DFT results

Calculations on the (001) facet of ScAgSe₂ in P2₁2₁2₁ (19.6 Å film) with r²SCAN-L (remark: doubtful: it includes the strain energy of another functional's geometry) yield an E_surf of 0.46 J m-2.
With MACE-MPA-0 (machine-learned potential), we obtain for Mg2GeSnN4 in I-4 an average volume per atom of 13.3 Å3/atom.
Calculations on the (110) facet of Y₄AgZn in P4/mmm (10.0 Å film) with HSE (remark: doubtful: it includes the strain energy of another functional's geometry) yield an E_surf of 0.98 J m-2.
With GGA-PBEsol, we obtain for Ti₂SnO₆ in P-31m a m_h* (harmonic average over directions) of 1.304 m₀, a Voigt–Reuss–Hill shear modulus of 111.5 GPa, an E_Hill of 284.2 GPa, an elastic modulus C11 of 383.3 GPa and an elastic modulus C12 of 150.4 GPa.
Calculations on the (001) surface of RhNbO4 in P2/c (12.8 Å film) with HSE yield an ionization energy of 6.85 eV.
With MACE-MPA-0 (machine-learned potential), we obtain for a Ni-on-Mn substitution in full-Heusler MnCo₂Al (1 in 8) a substitution energy E_sub of 0.80 eV.
Calculations on the (100) surface of Mn2CrGeN in I4/mcm (7.8 Å film) with r²SCAN (remark: doubtful) yield an E_surf of 1.13 J m-2.
With r²SCAN-L, we obtain for an Au-on-Zn substitution in BaIrNiZn in R3m (1 in 8) (remark: doubtful: it includes the strain energy of another functional's geometry) a substitution energy E_sub of 0.30 eV.
With rev-vdW-DF2, we obtain for the (11-20) surface of In3Se in R-3m (7.8 Å film) a vacuum work function of 4.13 eV.
With r²SCAN+D3(BJ), we obtain for a 2D slab of InBiS in C2/m (3 layers) a cleaving energy of 0.36 J m-2.
With r²SCAN+SOC, we obtain for an Y-on-Sn substitution in L12 Ni₃Sn in Pm-3m (1 in 8) an electronic density of states near the Fermi level (within about 0.4 eV) of 0.805 states/eV per atom.
Calculations on the (10-11) surface of Nb2Co3Zn2 in R-3m (10.7 Å film) with SOGGA yield an electronic density of states near the Fermi level (within about 0.2 eV) of 0.613 states/eV per atom, a spin polarisation of the electronic states near the Fermi level of 10.91 % and a highest spin moment of any atom of 0.786 μB.
With HISS, we obtain for a neutral S vacancy (site 1 of 2) in Sc4S3 in Cmmm (28-atom cell) an electronic density of states near the Fermi level (within about 0.4 eV) of 0.458 states/eV per atom.
With v2-sregTM, we obtain for a neutral Sb interstitial in Au3Sb2 in P21/c (30-atom cell) (remark: doubtful: the cell, or its vacuum, may be too small for this result) an electronic density of states near the Fermi level (within about 0.4 eV) of 0.408 states/eV per atom.
With PET-OMat-S+D3(BJ) (machine-learned potential), we obtain for the neutral H vacancy in KHBr₂ in P6₃/mmc (32-atom cell, from the pure elements) a defect formation enthalpy ΔH_f of 1.01 eV.
With r²SCAN, we obtain for the neutral Mg vacancy (next to 3 Se and 1 Te) in MgCd₃Se₂Te₂ in P3m1 (48-atom cell) (remark: doubtful: the moment doesn't fit the electron count, so bands are partly filled on this k-mesh) a net spin magnetization integrated over the cell of 1.117 μB and a highest spin moment of any atom of 0.160 μB.
With r²SCAN+rVV10, we obtain for a C-on-N substitution in ZnHfN₂ in I-42d (1 in 16) a net spin magnetization integrated over the cell of 1 μB and a highest spin moment of any atom of 0.464 μB.
Calculations on Al₃GaS₂Se₄ in P1 with r²SCAN yield an average volume per atom of 24.3 Å3/atom.
Calculations on Mo2Si3Ge in Amm2 with r²SCAN yield a ΔE_f of -0.35 eV per atom.
With OFR2, we obtain for ScMn3Rh3P4 in P-6m2 a magnetization M of 0.30 Bohr magnetons per atom.
Calculations on W₃Rh₅ in Amm2 with MS0 yield an electronic density of states near the Fermi level (within about 0.4 eV) of 0.710 states/eV per atom.
With HSE, we obtain for LiBa₄Ta₃O₁₂ in Im-3m a calculated width of the largest electronic gap close to E_F of 4.490 eV and a calculated occupied-unoccupied gap of 4.490 eV.
With r²SCAN, we obtain for Y₃Sc₅N₈ in Cm an a-axis lattice constant of 21.58 Å, a b-axis lattice constant of 3.291 Å and a cell length c of 5.704 Å.
Calculations on the (010) surface of SrScCuTe3 in P21/m (10.5 Å film) with HSE yield an ionization energy of 5.07 eV.
Calculations on Ti₃Sb in Pm-3m with SG4 yield an electronic density of states near the Fermi level (within about 0.2 eV) of 1.448 states/eV per atom and an average electron speed at the Fermi level of 2.342 10⁵ m/s.
With r²SCAN+D3(BJ), we obtain for bcc V an average volume per atom of 13.0 Å3/atom. In the lab, V (Im-3m) shows a volume of 13.78 Å³/atom (diffraction).
With PET-OMat-S (machine-learned potential), we obtain for Ti₄Rh₈Ni₃Pd in I4/mmm a Voigt–Reuss–Hill shear modulus of 104.7 GPa, an E_Hill of 269.3 GPa, a largest normal-mode wavenumber at the simulation cell's Brillouin-zone center of 245.5 cm⁻¹, an energy of mixing ΔE_mix (reference states: TiRh₂Ni and TiRh₂Pd, both in space group P4/mmm) of 3.839 meV atom⁻¹, a ν_VRH of 0.286 and a polycrystalline longitudinal elastic wave velocity v_l of 5.964 km/s.
With r²SCAN, we obtain for NbCoPtAl in F222 (remark: doubtful: the average over energy may be far from the value at the Fermi level itself, and can even change the other way) an electronic density of states near the Fermi level (within about 0.4 eV) of 0.394 states/eV per atom.
Calculations on Ti₅Mo₃ in Pmm2 with r²SCAN+SOC yield a ΔE_f of -0.05 eV per atom.
With r²SCAN+rVV10, we obtain for TiRhCo4 in F-43m (remark: doubtful) an electronic density of states near the Fermi level (within about 0.4 eV) of 0.965 states/eV per atom, a spin polarisation of the electronic states near the Fermi level of -56.16 % and a highest spin moment of any atom of 1.874 μB.
With MS1, we obtain for the (110) surface of RbK2P in Fm-3m (11.2 Å film) (remark: doubtful: it includes the strain energy of another functional's geometry) an E_surf of 0.27 J m-2.
Calculations on a P-on-N substitution in Ta₄Al₂CN in P-3m1 (1 in 4) with r²SCAN yield an electronic density of states near the Fermi level (within about 0.4 eV) of 0.308 states/eV per atom.